Computed values

HISS run on CsCaAt3 (space group P63/mmc, #194) finished: calculated largest energy gap near the Fermi level = 3.861 eV, calculated energy gap between occupied and unoccupied states = 3.861 eV
DD-r2SCANH run on β-B2O3 (space group Cmc21), H substituting for O (3-fold site), 1 in 18 (remark: doubtful) finished: calculated largest energy gap near the Fermi level = 4.433 eV; vs measured: undoped B2O3 (amorphous): optical gap = 7.2 eV (UV absorption edge)
r2SCAN+rVV10 run on alpha-PbO2-type GeO2 finished: calculated largest energy gap near the Fermi level = 2.886 eV, calculated energy gap between occupied and unoccupied states = 2.886 eV; vs measured: GeO2 (rutile, P42/mnm): optical gap = 5.35 eV (direct-allowed transition)
LDA run on B-Ta2O5 (space group C2/c), Ir substituting for Ta, 25% Ir (remark: doubtful: the moment doesn't fit the electron count, so bands are partly filled on this k-mesh) finished: calculated largest energy gap near the Fermi level = 1.741 eV, calculated energy gap between occupied and unoccupied states = 0.000 eV; vs measured: Ta2O5 (phase not stated): band gap = 4.0 eV (n-type)
PBE0 run on Cd6HgSe3Te4 (space group Imm2, #44) finished: calculated largest energy gap near the Fermi level = 1.643 eV, calculated energy gap between occupied and unoccupied states = 1.643 eV
LDA run on TeO3 (space group R-3c), Ta substituting for Te, 1 in 8 finished: calculated largest energy gap near the Fermi level = 1.588 eV, calculated energy gap between occupied and unoccupied states = 0.000 eV; vs measured: undoped TeO3 (VF3-type rhombohedral (phase I, beta-TeO3), R-3c): band gap = 3.25 eV (powder)
SCAN run on TiCl2 (titanium chloride) (space group Fmm2, #42) finished: calculated largest energy gap near the Fermi level = 0.886 eV, calculated energy gap between occupied and unoccupied states = 0.886 eV
r2SCAN+D3(BJ) run on Ba2Lu2O5 (barium lutetium oxide) (space group Ima2, #46), Va_O⁰ defect (site 3 of 3), calculated in a cell of 36 atoms finished: calculated largest energy gap near the Fermi level = 1.727 eV, calculated energy gap between occupied and unoccupied states = 0.945 eV
HSE06 run on Pb7SnSe8 (space group P-1), neutral Pb vacancy (site 3 of 4), 32-atom cell finished: calculated largest energy gap near the Fermi level = 0.702 eV, calculated energy gap between occupied and unoccupied states = 0.702 eV
HSE06 run on BeCd4Te5 (beryllium cadmium telluride) (space group I-4, #82) finished: calculated largest energy gap near the Fermi level = 1.976 eV, calculated energy gap between occupied and unoccupied states = 1.976 eV
r2SCAN0 run on MgV4O10 (magnesium vanadium oxide) (space group P-1, #2), Mo_V defect (4-fold site), 1/8 substitution (remark: doubtful) finished: calculated largest energy gap near the Fermi level = 3.207 eV
HSE06 run on Cs2TlTiBr6 (cesium thallium titanium bromide) (space group I4/mmm, #139), I_Br defect, 1/18 substitution (remark: doubtful) finished: calculated largest energy gap near the Fermi level = 2.445 eV
PBE0 run on Nb4SnSe8 (niobium tin selenide) (space group F-43m, #216) finished: calculated largest energy gap near the Fermi level = 0.735 eV, calculated energy gap between occupied and unoccupied states = 0.403 eV
r2SCAN+D4 run on Mg2TeCl2 (space group R-3m, #166) finished: calculated largest energy gap near the Fermi level = 1.839 eV, calculated energy gap between occupied and unoccupied states = 1.839 eV
HSE06 run on ordered Cd0.75Hg0.25Te (space group P3m1, #156), Va_Cd⁰ defect (site 3 of 3), calculated in a cell of 32 atoms (remark: doubtful: the moment doesn't fit the electron count, so bands are partly filled on this k-mesh) finished: calculated largest energy gap near the Fermi level = 0.777 eV, calculated energy gap between occupied and unoccupied states = 0.000 eV, net μ_spin per cell = 1 μ_B, max. atomic spin moment m_s = 0.250 μ_B; vs measured: Cd0.75Hg0.25Te (alloy, F-43m): optical gap = 1.03 eV (film, electrodeposited, annealed at 300 C, optical absorption)
AM05 run on tetragonal SrTiO3, As_Ti defect, 1/8 substitution finished: calculated largest energy gap near the Fermi level = 2.038 eV, calculated energy gap between occupied and unoccupied states = 0.000 eV; vs measured: SrTiO3 (perovskite, I4/mcm): band gap = 3.25 eV (single crystal, 8 K, time-gated photoluminescence)
r2SCAN+D3(BJ) run on HfGe3O8 (space group P2/m, #10), Si_Ge defect (site 2 of 2), 1/12 substitution finished: calculated largest energy gap near the Fermi level = 2.413 eV, calculated energy gap between occupied and unoccupied states = 2.413 eV
HSE06 run on Hg3ZnSeTe3 (space group Pmm2, #25), Sb_Hg defect (next to 2 Se and 2 Te), 1/12 substitution finished: calculated largest energy gap near the Fermi level = 0.842 eV, calculated energy gap between occupied and unoccupied states = 0.000 eV
r2SCAN0 run on Ge3N4 (space group I41/amd, #141) finished: calculated largest energy gap near the Fermi level = 4.467 eV, calculated energy gap between occupied and unoccupied states = 4.467 eV
N12 run on KHBr2 (space group P63/mmc, #194), Va_H⁰ defect, calculated in a cell of 32 atoms finished: calculated largest energy gap near the Fermi level = 3.374 eV, calculated energy gap between occupied and unoccupied states = 0.692 eV
DD-r2SCANH run on portlandite (CaH2O2) finished: calculated largest energy gap near the Fermi level = 8.342 eV, calculated energy gap between occupied and unoccupied states = 8.342 eV
PBEsol run on Mg2C3 (magnesium carbide) (space group Pnnm, #58), Bi_Mg defect, 1/16 substitution finished: calculated largest energy gap near the Fermi level = 0.874 eV, calculated energy gap between occupied and unoccupied states = 0.000 eV
SOGGA run on Nb2GeO6 (space group Cc) finished: calculated largest energy gap near the Fermi level = 1.818 eV, calculated energy gap between occupied and unoccupied states = 1.818 eV
HSE12s run on ZrPtS3Se (space group P3m1, #156), Zr_Pt⁰ defect, calculated in a cell of 24 atoms finished: calculated largest energy gap near the Fermi level = 1.050 eV, calculated energy gap between occupied and unoccupied states = 1.050 eV
HSE06 run on beta-HgS, Pb_Hg defect, 1/16 substitution finished: calculated largest energy gap near the Fermi level = 0.794 eV, calculated energy gap between occupied and unoccupied states = 0.794 eV; vs measured: HgS (F-43m): optical gap = 0.54 eV (film, absorption edge from transmission and reflection)
PBEsol run on Mg2AgGaSe4 (magnesium silver gallium selenide) (space group I-42m, #121), Au_Ag defect, 1/8 substitution finished: calculated largest energy gap near the Fermi level = 1.174 eV, calculated energy gap between occupied and unoccupied states = 1.174 eV
mBJ run on Ge11C (space group C2) finished: calculated largest energy gap near the Fermi level = 0.417 eV, calculated energy gap between occupied and unoccupied states = 0.417 eV
MVS run on Mg4NiO5 (magnesium nickel oxide) (space group C2/m, #12) finished: calculated largest energy gap near the Fermi level = 2.787 eV, calculated energy gap between occupied and unoccupied states = 2.787 eV
HSE06 run on In3AlP2Sb2 (space group Fmm2, #42), Sb_i⁰ defect, calculated in a cell of 32 atoms finished: calculated largest energy gap near the Fermi level = 0.602 eV, calculated energy gap between occupied and unoccupied states = 0.000 eV
AM05 run on InGa2Al5N8 (indium gallium aluminum nitride) (space group Pmm2, #25), Va_Al⁰ defect (site 3 of 4), calculated in a cell of 32 atoms finished: calculated largest energy gap near the Fermi level = 2.625 eV, calculated energy gap between occupied and unoccupied states = 0.000 eV
DD-RSH-CAM run on TlHfS2F (space group P21/m) finished: calculated largest energy gap near the Fermi level = 2.604 eV, calculated energy gap between occupied and unoccupied states = 2.604 eV
r2SCAN+rVV10 run on CdI2-type NiO2 finished: calculated largest energy gap near the Fermi level = 1.183 eV, calculated energy gap between occupied and unoccupied states = 1.183 eV